Computed values

Crystal	Space group	System	Method	Remark	Result	expt.
GaLuO<sub>3</sub> (gallium lutetium oxide)	Imm2	-	DFT (PBEsol)	without LO-TO splitting	highest Γ-point phonon frequency 762 1/cm	-
ZrS<sub>2</sub> (zirconium sulfide)	-	2D sheet, +1.5% uniaxial strain along a shortest lattice vector	PET-OMAD-S+D3(BJ) (machine-learned potential)	-	elastic strain energy 1.815 meV per atom; uniaxial stress as force per unit width (positive for tension) 1.026 N/m	-
Zn2AsBr	R3m	+1.5% uniaxial strain along [11-20]	HSE06 hybrid DFT	doubtful: the step to a band edge, which was taken from another method's bands, may not hold here	calculated energy band gap 0.00 eV	-
Ni-Cu-Al compound NiCuAl	P3m1	-	DFT (PBEsol)	-	frequency of the lowest Γ-point optical mode (negative values denote imaginary frequencies) 111.2 1/cm	-
SiC	Pmm2	+2.4% biaxial strain in the (010) plane	r2SCAN meta-GGA	-	mean atomic volume 11.0 A^3/atom	unstrained SiC (R3m): volume = 10.35 Å³/atom (diffraction)
AgCdVF<sub>6</sub> (silver cadmium vanadium fluoride)	P-31c	-	PBE+U	-	heat of formation -2.51 eV per atom	-
mohite (Cu<sub>2</sub>SnS<sub>3</sub>)	-	+0.8% biaxial strain in the (100) plane	PBE+D3	-	elastic strain energy 1.123 meV per atom; mean in-plane stress (negative in compression) 1.094 GPa	-
BaCuPbO<sub>4</sub> (barium copper lead oxide)	I4mm	+0.75% biaxial strain in the (100) plane	DFT-LDA	-	density of states within about 0.2 eV of the Fermi energy 0.407 states/eV per atom	-
BiTiO<sub>3</sub> (bismuth titanium oxide)	R3m	-	r2SCAN meta-GGA	-	mean atomic volume 12.7 A^3/atom	-
Sn	Fm-3m	+1.2% uniaxial strain along [111]	PET-MAD-S 1.6 (machine-learned potential)	-	elastic strain energy 0.295 meV per atom; uniaxial stress (tension positive) 0.341 GPa	-
ZnPb3O4	I4mm	-	HSE06@PBE	-	calculated energy band gap 2.92 eV	-
ordered Sc<sub>0.75</sub>Ga<sub>0.25</sub>N	C2/m	-	DFT (PBEsol)	-	B<sub>0</sub> 212 GPa	-